Simulation summary

According to DFT (LDA), B2 RuAl (Pm-3m) has a density of states within about 0.4 eV of the Fermi energy of 0.733 states/eV per atom. At the rev-vdW-DF2 level, an isolated sheet of α-SnSe (Pnma) (2-layer slab) shows an electron affinity χ of 3.74 eV. Measurements on SnSe (orthorhombic (GeS-type, Pnma)) find an electron affinity of 4.03 eV ((100) face, photoemission plus optical absorption). At the SevenNet-0 (machine-learned potential) level, NiSnSb2 (R3m) shows an elastic stiffness coefficient c44 of 3.51 GPa, a Poisson's ratio from the Hill-averaged bulk and shear moduli of 0.440, an aggregate compressional wave velocity VP of 3.092 km/s, a polycrystalline transverse sound velocity of 1.010 km/s and a θD from the mean sound velocity of 111.7 K. At the PET-OMat-S (machine-learned potential) level, Ti2Cd (I4/mmm) shows a ΔEf of -0.09 eV atom⁻¹.